HgLi2GeO4 [I-42m]; r2SCAN meta-GGA (remark: without LO-TO splitting); highest zone-center phonon 732 cm⁻¹
Ru4CoSi [P4/mmm]; r2SCAN meta-GGA; volume 12.9 Å³ per atom
TiBaTeO6 [P312]; r2SCAN meta-GGA; shear modulus 41 GPa; Young's modulus 108 GPa
CoCu2TeO6 [Ibca]; r2SCAN+U+rVV10; density 6.25 g/cm³; energy above competing phases 0 meV/atom
CuY3GeSe7 [P63]; r2SCAN meta-GGA; volume 23.5 Å³ per atom
Ta2MnO6 [P42/mnm]; Boltzmann equation in r2SCAN+U; share of the lattice thermal conductivity that is tunnelling between modes at 300 K by the Boltzmann equation in r2SCAN+U 10.00 %; mean width of the phonons, as a share of their frequency, at 300 K by the Boltzmann equation in r2SCAN+U 3.10 %
ikunolite (Bi4S3); r2SCAN+rVV10; free path beyond which half of the heat is carried at 300 K by the Boltzmann equation in r2SCAN 13.8 nm; share of the heat-carrying phonons' scattering that is by four-phonon collisions at 300 K by the Boltzmann equation in r2SCAN 14.0 %
Ho2SeS2 [Fddd]; HSE06 hybrid DFT; volume 26.6 Å³ per atom
Y2SiSe [Cmcm]; r2SCAN meta-GGA; bulk modulus 84 GPa
ZnCd2MgSe4 [I-42m], temperature: 600, bands: hse06, carriers: electrons, doping: 19; phonons at Γ and the response to a field (r2SCAN+rVV10); static permittivity, as AMSET was given it 8.8; polar phonon's effective energy 28 meV
TiSrSi2O7 [Cmcm]; r2SCAN meta-GGA; magnetic moment 0.00 μB per atom
CoMn2 [Cmcm], (1 5 1) facet; r2SCAN meta-GGA; surface energy 2.31 J/m²
CdP4 [P21/c]; derived from AMSET without the carriers' screening of phonons (r2SCAN's bands fitted to HSE06's, with spin-orbit coupling), and from the phonons' Boltzmann equation (r2SCAN+rVV10); peak figure of merit with holes at 600 K for the lattice scaled from 300 K 0.502
defect chalcopyrite Ga2ZnSe4; HSE06 hybrid DFT; theoretical band gap 2.49 eV; vs experiment: band gap = 2.47 eV (powder, 295 K, diffuse reflectance)
V4Zn2O9 [C2/m]; r2SCAN+U; bulk modulus 185 GPa
In2SbAs [P-4m2]; r2SCAN+rVV10; bulk modulus 52 GPa
ZnLi3 [I4/mmm]; r2SCAN+rVV10; magnetic moment 0.00 μB per atom
SnMgAsP [Cc]; G0W0@r2SCAN (with r2SCAN's spin-orbit coupling added); theoretical least direct gap by G0W0 with spin-orbit coupling 1.78 eV; theoretical excess of the least direct gap over the band gap by G0W0 with spin-orbit coupling 0.00 eV
In3AgSb2Te2 [P-4m2]; Boltzmann equation in r2SCAN+rVV10 (remark: without scattering by electrons); ratio of the lattice thermal conductivity in r2SCAN with dispersion forces at 300 K in the best direction to that in the worst 1.61; lattice thermal conductivity in r2SCAN with dispersion forces at 300 K in the worst direction 1.94 W/(m K); mean lattice thermal conductivity at 300 K by the Boltzmann equation in r2SCAN 2.72 W/(m K)
TiOSe [P213]; r2SCAN meta-GGA; magnetic moment 0.00 μB per atom
GaCa3As3 [Pnma]; r2SCAN, on the structure from r2SCANh, of the electrons alone, at long wavelengths; refractive index in r2SCAN 3.070; birefringence in r2SCAN 0.191
MnMg2BiO6 [P1]; r2SCAN+U; density 6.08 g/cm³; energy above competing phases 106 meV/atom
InHf3N [Pm-3m], (2 1 1) facet; r2SCAN meta-GGA; surface energy 1.67 J/m²
Ag3SbS4 [Pmn21]; DD-RSH-CAM with spin-orbit coupling; theoretical band gap 1.54 eV
V2MnTeO7 [P-1], (0 0 1) facet; r2SCAN meta-GGA; ionization energy 4.89 eV
LaBa3O4 [C2/m]; r2SCAN meta-GGA; formation energy -2.81 eV per atom
LaCa2NaF8 [I4/mmm]; r2SCAN meta-GGA; density 3.87 g/cm³; energy above competing phases 16 meV/atom; cohesive energy 5.44 eV/atom
CdAs2 [I4122]; HSE06 hybrid DFT; theoretical least direct gap 1.50 eV
Zn2NiSeO6 [C2/c], (22-1) surface; r2SCAN+U; surface energy 0.99 J/m²
Sb3Te2S8 [C2/m]; r2SCAN+rVV10; density 4.22 g/cm³; energy above competing phases 124 meV/atom; cohesive energy 2.98 eV/atom; states at Fermi level 0.16 per eV per atom
BiBO3 [P21/c]; HSE06 hybrid DFT; theoretical band gap 4.41 eV
CdErCsTe3 [Cmcm]; r2SCAN meta-GGA (remark: 4f moments left out); magnetic moment 0.00 μB per atom